Calculated properties

[DFT (PBE)] anti-NiAs-type niobium mononitride: mean atomic volume = 10.8 Å³/atom; vs experimental value: volume 10.55 Å³/atom (diffraction)
[PET-OMat-S (machine-learned potential)] AlBiFe2O6 (R3, rhombohedral), ε_biax = -2.4% in the (0001) plane, all other strains zero: ΔE vs. the undeformed cell = 17.78 meV atom⁻¹, average in-plane normal stress (+ tensile, − compressive) = -10.90 GPa
[PBE+D3(BJ)] Al2CO (aluminum monoxycarbide) (Ima2, orthorhombic): ρ = 2.994 g/cm^3, nearest-neighbor distance averaged over all atoms = 1.907 Å, lattice parameter a = 6.334 Å, unit-cell edge length b = 6.263 Å, c-axis lattice parameter = 9.167 Å; vs experimental value: Al2CO (wurtzite type, P63mc): density 3.09 g/cm³ (X-ray density, x-ray diffraction)
[DFT (PBEsol)] alpha-rhodium sesquioxide, +1% (0001) biaxial strain: hole effective mass (harmonic mean over directions) = 1.953 m₀, ΔE vs. the undeformed cell = 2.013 meV atom⁻¹, average in-plane normal stress (+ tensile, − compressive) = 3.055 GPa
[DFT-LDA] CaF2 (calcium fluoride) (Fm-3m, cubic), -0.5% (111) biaxial strain: lowest optical-branch frequency at the BZ center (negative for an imaginary mode) = 275.0 1/cm, ε_∞ (isotropic average) = 2.373; vs experimental value: unstrained CaF2 (Fm-3m): electronic permittivity 2.056 (at visible frequencies)
[DFT (PBE)] SrSi2 (strontium disilicide) (P-3m1, trigonal): lowest optical-branch frequency at the BZ center (negative for an imaginary mode) = 146.4 1/cm
[DFT (PBEsol)] Cd2Mg6S5Se3 (P3m1, trigonal), -1.5% (0001) biaxial strain: lattice parameter a = 4.047 Å, c-axis lattice parameter = 27.03 Å, ρ = 3.326 g/cm^3, nearest-neighbor distance averaged over all atoms = 2.475 Å, shortest S–neighbor distance in the first coordination shell = 2.438 Å, longest S–X distance (X = first-shell neighbor) = 2.508 Å
[WC] Ni3Sb (P6_3/mmc, hexagonal), +0.5% (0001) biaxial strain: DOS within ~0.2 eV of E_F = 0.795 states/eV per atom
[PBE+D3(BJ)-ATM] Mg14WGa (Amm2): DOS within ~0.4 eV of E_F = 0.542 states/eV per atom
[SevenNet-l3i5+D3(BJ) (machine-learned potential)] CdHg2S6Zn3 (Cm, monoclinic): B_0 = 64 GPa
[PET-OMAD-S (machine-learned potential)] Al2As8B5Sc (Cm, monoclinic): mean atomic volume = 16.8 Å³/atom
[HSE06@PBE] ilmenite-type sodium niobium oxide (R-3, rhombohedral), uniaxial [11-20] strain of +1%: calculated minimum direct band gap = 5.988 eV; vs experimental value: unstrained NaNbO3 (Pbcm): smallest direct gap 4.45 eV (295 K, spectroscopic ellipsometry)
[MACE-MPA-0 (machine-learned potential)] AgH (P63mc) (remark: without LO-TO splitting): top zone-centre optical mode = 960 1/cm
[DFT (PBE)] Ni3PtSi4 (R3, rhombohedral): ΔH_f = -0.35 eV/atom
[DFT-LDA] NiRu2 (P-3m1, trigonal): ΔH_f = 0.16 eV/atom
[DFT (PBEsol)] perite (BiClO2Pb), -1% (100) biaxial strain: ε(0) = 25.4